Simulation summary

When Ga$_{2}$AlBAs$_{4}$ (Pmm2) is calculated with LDA (remark: doubtful), the m$_{e}$* is 0.18 m0.

We ran PET-OMAD-S (machine-learned potential) on titanium hafnium silicide (TiHfSi) (P6$_{3}$/mmc) ((0001) biaxial strain, ε = -1.2%) and found that its cell volume per atom is 16.1 A^3/atom.

When unstrained GaP (zinc blende, F-43m) is measured, the highest zone-centre phonon is 367 cm⁻¹ (Raman spectroscopy). When wurtzite GaP (P63mc) (-0.75% biaxial strain in the (0001) plane) is calculated with PBE (remark: without LO-TO splitting), the maximum zone-center phonon frequency (no LO-TO splitting) is 357 cm^-1.

We ran PBE on strontium calcium telluride (SrCaTe$_{2}$) (R$\bar{3}$m) and found that its cell volume per atom is 35.3 A^3/atom.